First-principles data

Q: What does DFT-PBE give for Ba₃ZrHf₂O₉ (space group P4/mmm, tetragonal) (remark: doubtful: it includes the strain energy of another functional's geometry)?
A: The energy of formation is -3.36 eV/atom.

Q: What does DFT-PBE give for PbCdSSe (space group P6̄m2, hexagonal) (remark: doubtful: it includes the strain energy of another functional's geometry)?
A: The energy of formation is -0.40 eV/atom.

Q: What does PET-OMat-S (machine-learned potential) give for Fe₃Co₂Ni (space group P4/mmm, tetragonal)?
A: The energy of formation is -0.01 eV/atom.

Q: What does DFT-r2SCAN give for Pb₂BiTaO₆ (space group Fm3̄m, cubic) (remark: doubtful: it includes the strain energy of another functional's geometry)?
A: The energy of formation is -1.80 eV/atom.

Task: estimate the PET-MAD-S 1.6 (machine-learned potential) result for ZrTi3Si4 (space group P21/m).
Answer: energy of formation -0.82 eV/atom

Task: estimate the DFT (LDA) result for In₂GaAlO₆ (space group P6̄m2, hexagonal).
Answer: energy of formation -2.27 eV/atom

Task: estimate the DFT-PBE result for Sr2HfZrO6 (space group Amm2) (remark: doubtful: it includes the strain energy of another functional's geometry).
Answer: energy of formation -3.32 eV/atom

Task: estimate the PET-OMAD-S (machine-learned potential) result for InGaAlP₃ (space group P3m1, trigonal).
Answer: energy of formation -0.36 eV/atom

Q: What does DFT-r2SCAN give for NbMnSi₂ (space group Pmn2₁, orthorhombic) (remark: doubtful: it includes the strain energy of another functional's geometry)?
A: The energy of formation is -0.36 eV/atom.

Q: What does MACE-MPA-0 (machine-learned potential) give for La₂ScNbO₇ (space group Ama2, orthorhombic)?
A: The energy of formation is -3.41 eV/atom.

Q: What does PET-MAD-S 1.6 (machine-learned potential) give for Cs₄SnPBr₃ (space group P6̄m2, hexagonal)?
A: The energy of formation is -1.32 eV/atom.

Task: estimate the DFT-r2SCAN result for MnP-type platinum monosilicide.
Answer: energy of formation -0.69 eV/atom
Measurements on it find a formation enthalpy of -120 kJ/mol (298.15 K).